DFT results

When B3-type AlN with Er at 16.7% cation-site occupancy (fully relaxed, single Al40Er8N48 SQS) is calculated with DFT-PBEsol (remark: not checked against measurements), the unit-cell edge length a is 4.508 Å.
We ran DFT-PBEsol on AlN:Gd (16.7 cat%), layered hexagonal structure with the layers fixed flat (in-plane cell vectors of the wurtzite phase's (0001) plane scaled by +1% biaxial strain, one special quasi-random Al40Gd8N48 cell) (remark: not checked against measurements) and found that its unit-cell edge length a is 3.266 Å and its c-axis lattice constant is 4.642 Å.
We ran RPBE on NaTl-type LiZn (Fd-3m) and found that its lattice parameter along the a axis is 6.267 Å. Measurements on it find a = 6.221 Å (NaTl type (B32)).
We ran DFT-HSE06 on Pca2₁ ZrO2 with Mg on 3.12% and Ta on 6.25% of the cation sites (fully relaxed, single Zr29Ta2MgO64 SQS) (remark: not checked against measurements) and found that its unit-cell edge length a is 5.261 Å, its cell length b is 5.041 Å and its c-axis lattice constant is 5.072 Å.
When wurtzite GaN co-doped with Mg (16.7% of cation sites) and Si (16.7% of cation sites) ((0001) epitaxial film, -2% biaxial strain, alloy modeled by one Ga32Mg8Si8N48 SQS) is calculated with DFT-r2SCAN (remark: not checked against measurements), the unit-cell edge length a is 3.108 Å and the c-axis lattice constant is 5.189 Å.
We ran DFT-r2SCAN on NaCl-type AlN with 4.17% Zn and 2.08% Ta substitution on the cation sublattice (fully relaxed, single Al45Zn2TaN48 SQS) (remark: not checked against measurements) and found that its unit-cell edge length a is 4.065 Å.
When Al,Y-codoped polar orthorhombic (Pca2_1) Hf0.5Zr0.5O2 with Al on 3.12% and Y on 3.12% of the cation sites and compensating vacancies on 1.56% of the O sites (fully relaxed, single Hf15Zr15AlYO63 SQS) is calculated with DFT-HSE06 (remark: not checked against measurements), the unit-cell edge length a is 5.266 Å, the cell length b is 5.053 Å and the c-axis lattice constant is 5.088 Å.
When layered hexagonal (held flat) AlN with In on 16.7% of the cation sites (clamped to the wurtzite phase's (0001) plane at +2% biaxial strain, one quasi-random Al40In8N48 cell) is calculated with r2SCAN+rVV10 (remark: not checked against measurements), the unit-cell edge length a is 3.235 Å and the c-axis lattice constant is 4.521 Å.
We ran r2SCAN+rVV10 on an anatase cell of 8 TiO2 units with 2 In and 2 Ta occupying Ti positions (most stable of the configurations tested, unstressed P-1 structure, axes as in ideal anatase with a ≤ b) (remark: not checked against measurements) and found that its unit-cell edge length a is 3.865 Å, its unit-cell dimension b is 3.867 Å, its c lattice parameter is 10.055 Å, its cell volume per formula unit is 37.56 Å^3 and its maximum lattice angle deviation from 90° is 0.9 degrees.
We ran r2SCAN+rVV10 on polar orthorhombic (Pca21) HfO2 with Mg on 3.12% of the cation sites and compensating vacancies on 1.56% of the O sites ((111) film at 0% biaxial strain, one quasi-random Hf31MgO63 cell) (remark: not checked against measurements) and found that its unit-cell edge length a is 5.225 Å, its cell length b is 5.021 Å and its c-axis lattice constant is 5.052 Å.
When hcp Sr (P6_3/mmc, hexagonal) is calculated with DFT-PBEsol, the lattice parameter along the a axis is 4.191 Å and the c lattice constant is 6.882 Å. When it is measured, a = 4.32, c = 7.06 Å (β (hcp), high-temperature phase).
When W (Im-3m, cubic) (with an isotropic external pressure maintained at 8 GPa) is calculated with DFT-r2SCAN, the lattice parameter along the a axis is 3.142 Å. Experiment gives W (bcc, Im-3m) at ambient pressure a = 3.16 Å (298 K).
When h-AlN (layers fixed flat) with 25% In on the cation sublattice in fully substituted c-axis columns (relaxed lattice, Al36In12N48 simulation cell) is calculated with DFT (LDA) (remark: not checked against measurements), the unit-cell edge length a is 3.371 Å and the c-axis lattice constant is 4.389 Å.
When Ca-doped wurtzite ZnO with Ca on 8.33% of cation sites ((0001) epitaxial film, +1% biaxial strain, alloy modeled by one Zn44Ca4O48 SQS) is calculated with r2SCAN+rVV10 (remark: not checked against measurements), the unit-cell edge length a is 3.304 Å and the c-axis lattice constant is 5.142 Å.
We ran DFT (LDA) on Lu-doped wurtzite GaN with Lu on 8.33% of cation sites ((0001) epitaxial film, -1% biaxial strain, alloy modeled by one Ga44Lu4N48 SQS) (remark: not checked against measurements) and found that its unit-cell edge length a is 3.163 Å and its c-axis lattice constant is 5.202 Å.
We ran DFT-PBEsol on B2 LuZn (Pm-3m) and found that its lattice parameter along the a axis is 3.430 Å. In the lab, LuZn (Pm-3m) shows a = 3.491 Å (diffraction).